First-principles data

PbSnSeTe [R3m], -2.4% biaxial strain in the (0001) plane; PET-OMat-S (machine-learned potential); strain energy: 6.040 meV atom⁻¹; direction-averaged in-plane stress σ_ip (positive for tension): -1.231 GPa
tungstenite (WS₂) [No. 194], P = 0.5 GPa; PET-OMat-S (machine-learned potential) (remark: doubtful: it includes the strain energy of another functional's geometry); ΔH relative to R3m: -3.27 meV atom⁻¹
rock-salt CdTe [No. 225], under biaxial strain of -0.5% in the (001) plane; DFT-LDA (remark: doubtful: it includes the strain energy of another functional's geometry); strain energy: -1.376 meV atom⁻¹
CuSe [P63/mmc]; PBEsol+D3(BJ); near-Fermi-level density of states (DOS, window half-width ≈ 0.2 eV): 0.589 states/eV per atom; ⟨v_F⟩: 5.768 10⁵ m/s
ZnO [No. 225], in the unit cell of NiO; GGA-PBEsol; bulk modulus: 306 GPa [lab value: ZnO (Fm-3m): bulk modulus 194 GPa (powder, 300 K, high-pressure X-ray diffraction)]
NiHgZn2 [P4/mmm]; revTPSS (remark: doubtful); ⟨v_F⟩: 7.027 10⁵ m/s
sphalerite (ZnS), under biaxial strain of -1% in the (001) plane; GGA-PBEsol; theoretical lowest direct bandgap: 2.092 eV [lab value: unstrained ZnS (zincblende, F-43m): band gap 3.54 eV (300 K, direct)]
SrCaGaTaO₆ [No. 82], under biaxial strain of +3.6% in the (001) plane; PBE0@PBE; theoretical E_gap: 6.73 eV
In₃AlSb₂As₂ [No. 5]; PET-OMAD-S (machine-learned potential); bulk modulus: 50 GPa
Sn₃SeTe₂ [No. 164], under biaxial strain of +2.4% in the (0001) plane; r²SCAN; cell volume per atom: 31.3 A^3/atom
W₉Zr [No. 187]; GGA-PBEsol; theoretical E_gap: 0.00 eV
NbMoCo₆ [No. 187], P = 2.5 GPa; GGA-PBEsol; near-Fermi-level density of states (DOS, window half-width ≈ 0.2 eV): 0.974 states/eV per atom
Hf2Zr3O10 [I4/mmm]; MACE-MPA-0 (machine-learned potential); lowest zone-center optical phonon frequency (negative if imaginary): 54.02 cm⁻¹
cubic YOF [No. 216]; WC (remark: doubtful: it includes the strain energy of another functional's geometry); energy relative to the P4/nmm phase: 36.70 meV atom⁻¹
InTaO4 [Cmmm], +2% biaxial strain in the (100) plane; GGA-PBE; cell volume per atom: 13.2 A^3/atom [lab value: unstrained InTaO4 (P2/c): volume 11.98 Å³/atom (diffraction)]
Na₂CrV₃O₈ [No. 1]; PBE+U; lattice constant a: 5.988 Å; length of lattice vector b: 5.994 Å; lattice parameter c: 6.351 Å
Pd3Cu3Sn2 [R-3m]; GGA-PBE; near-Fermi-level density of states (DOS, window half-width ≈ 0.2 eV): 0.318 states/eV per atom
PtAsF, freestanding sheet, +1.5% in-plane uniaxial strain perpendicular to the shortest lattice vector; GGA-PBEsol (remark: doubtful); CBM depth below vacuum: 4.22 eV
half-Heusler MnNiSb; GGA-PBEsol; near-Fermi-level density of states (DOS, window half-width ≈ 0.2 eV): 0.255 states/eV per atom; ⟨v_F⟩: 7.831 10⁵ m/s; DOS spin polarization near E_F: 94.91 %; maximum spin magnetic moment on a single atom: 3.650 Bohr magnetons [lab value: ordered moment 3.85 μB (half-Heusler, for Mn, spin moment only, XMCD sum rules)]
Cd₂ZnSeTe₂ [No. 156]; GGA-PBEsol (remark: without LO-TO splitting); highest optical phonon frequency at Γ: 190 cm⁻¹
WReO₆ [No. 123], +1.5% biaxial strain in (001), no Poisson relaxation; r²SCAN; near-Fermi-level density of states (DOS, window half-width ≈ 0.2 eV): 0.176 states/eV per atom
CuNi₃Sn₂Bi [No. 8]; PET-OMat-S (machine-learned potential) (remark: without LO-TO splitting); highest optical phonon frequency at Γ: 227 cm⁻¹
Ge2Si [I-4m2], -1% biaxial strain in the (110) plane; DFT-LDA (remark: doubtful: the gap is so narrow that the bands may be inverted); effective mass of electrons: 0.26 m0
L12 TiCo3 [Pm-3m], at 8 GPa; GGA-PBEsol (remark: doubtful); maximum spin magnetic moment on a single atom: 0.169 Bohr magnetons
Ge5Si [P3m1], at 1 GPa; PET-OMat-S (machine-learned potential) (remark: without LO-TO splitting); highest optical phonon frequency at Γ: 385 cm⁻¹
theta-Al₂O₃; GGA-PBEsol; bulk modulus: 193 GPa [lab value: Al2O3 (phase not stated): bulk modulus 239 GPa]
AlNbO₄ [No. 119]; GGA-PBEsol; single-crystal elastic constant C13: 129.1 GPa; single-crystal elastic constant C33: 222.8 GPa; single-crystal elastic constant C44: 52.05 GPa; VRH Poisson's ratio: 0.338; longitudinal wave speed c_L in a polycrystal: 7.845 km s⁻¹; S-wave velocity of the polycrystalline material: 3.880 km s⁻¹
tetragonal BaTiO₃ [No. 99], +2% biaxial strain in (001), no Poisson relaxation; GGA-PBE (remark: without LO-TO splitting); highest optical phonon frequency at Γ: 582 cm⁻¹ [lab value: unstrained BaTiO3 (P4mm): highest zone-centre phonon 515 cm⁻¹ (single crystal, Raman)]
Ga₃AlAs₄ [No. 6], under biaxial strain of +2% in the (001) plane; PET-OMAD-S (machine-learned potential); strain energy: 8.352 meV atom⁻¹; direction-averaged in-plane stress σ_ip (positive for tension): 2.815 GPa
LiNiOS [No. 160], P = 8 GPa; MACE-MPA-0 (machine-learned potential); cell volume per atom: 10.8 A^3/atom
Nb₃CS₂ [No. 164], P = 12 GPa; GGA-PBE; near-Fermi-level density of states (DOS, window half-width ≈ 0.4 eV): 0.653 states/eV per atom
AgCuNiSn [F-43m]; MACE-MPA-0 (machine-learned potential); ΔH_f: 0.07 eV/atom